Calculations on β-gallium oxyhydroxide with hybrid DFT (HSE06) yield a calculated energy band gap of 5.21 eV. When GaO(OH) (Pnma) is measured, the band gap is 5.27 eV (film).